Computed values

When Mg4VO5 [I4/m] is calculated with r2SCAN+rVV10, the crystallographic density Dx is 4.05 g/cm3, the energy above the convex hull of competing phases is 25 meV/atom and the atomization energy per atom is 5.51 eV per atom. When gadolinium scandate [Pnma, no. 62] is calculated with r2SCAN, the bulk modulus B0 is 177 GPa. When K3GaSe3 [P21/c] is calculated with r2SCAN+rVV10, the net spin moment is 0.00 Bohr magnetons per atom. We ran r2SCAN+U on ZnNi2O4 [I41/a] and found that its theoretical energy gap is 0.19 eV. We ran r2SCANh on Ag2HgGeTe4 [I-4, no. 82] and found that its net spin moment is 0.00 Bohr magnetons per atom. When Li2CdSiSe4 [I-42m] is calculated with r2SCAN+rVV10, the crystallographic density Dx is 4.15 g/cm3, the energy above the convex hull of competing phases is 8 meV/atom and the atomization energy per atom is 3.47 eV per atom. We ran r2SCAN+rVV10 on tetragonal germanium disulfide [I-42d, no. 122] and found that its modulus of rigidity is 17 GPa and its modulus of elasticity is 42 GPa. Experiment gives GeS2 (amorphous) a shear modulus of 8.9 GPa and a Young's modulus of 20 GPa. We ran r2SCAN on rutile iridium oxide and found that its crystallographic density Dx is 11.70 g/cm3, its atomization energy per atom is 5.22 eV per atom and its total DOS at the Fermi energy is 0.469 per eV per atom. In the lab, it shows a density of 11.7 g/cm³ and a cohesive energy of 4.6736 eV per atom (tetragonal, 0 K). We ran r2SCAN on Ca2Co2I (calcium cobalt iodide) [P63/mmc, no. 194] and found that its volume per atom is 24.1 Å3/atom. We ran r2SCAN+rVV10 on a (103) slab of intermetallic TaCu [P4/nmm, no. 129] and found that its vacuum work function is 4.51 eV. We ran r2SCAN on magnesium aluminate [Imma, no. 74] and found that its bulk modulus B0 is 200 GPa. In the lab, MgAl2O4 (spinel, Fd-3m) shows a bulk modulus of 196 GPa. When La4In2O (lanthanum indium oxide) [I4/mmm, no. 139] is calculated with r2SCAN+rVV10, the ΔEf is -1.25 eV per atom. When V5Ga2C3 (vanadium gallium carbide) [R-3m, no. 166] is calculated with LDA, the modulus of rigidity is 152 GPa and the modulus of elasticity is 371 GPa. When yttrium sesquibromide [C2/m, no. 12] is calculated with vdW-DF3-opt2, the volume per atom is 29.0 Å3/atom. We ran r2SCAN on Zr5Sb3O [P63/mcm, no. 193] and found that its bulk modulus B0 is 132 GPa. When intermetallic BaPt [R-3m, no. 166] is calculated with r2SCAN+rVV10, the crystallographic density Dx is 7.42 g/cm3, the energy above the convex hull of competing phases is 154 meV/atom, the atomization energy per atom is 4.87 eV per atom and the total DOS at the Fermi energy is 0.70 per eV per atom. We ran r2SCAN on the (101) surface of NbSn [Pnma] and found that its surface energy per unit area is 0.95 J/m2. When TaPt3 [P21/m] is calculated with r2SCAN, the volume per atom is 15.6 Å3/atom. Measurements on it find a volume of 15.35 Å³/atom (diffraction). We ran r2SCAN+rVV10 on In2SnBr6 (indium tin bromide) [P-1, no. 2] and found that its crystallographic density Dx is 4.26 g/cm3, its energy above the convex hull of competing phases is 65 meV/atom and its atomization energy per atom is 2.79 eV per atom. We ran r2SCAN+rVV10 on ScZr7N8 (scandium zirconium nitride) [C2/m, no. 12] and found that its net spin moment is 0.00 Bohr magnetons per atom. When Ni3Fe4(PO4)6 [P-1, no. 2] is calculated with r2SCAN+U, the volume per atom is 10.9 Å3/atom. When it is measured, the volume is 11.16 Å³/atom (293 K, diffraction). We ran r2SCAN on a (331) slab of intermetallic ThMgAu2 [Fm-3m, no. 225] (remark: perhaps lowered by a distortion) and found that its surface energy per unit area is 1.14 J/m2. When cadmium cyanamide [R-3m, no. 166] is calculated with a search for surface states (r2SCAN), the theoretical energy depth to which empty surface states extend into the bandgap is 0.39 eV, the theoretical band gap narrowing due to occupied surface states is 0.26 eV and the theoretical combined extension of occupied and unoccupied surface states into the gap is 0.65 eV. We ran r2SCAN+rVV10 on intermetallic La3CoSn7 [Amm2, no. 38] and found that its modulus of rigidity is 39 GPa and its modulus of elasticity is 99 GPa.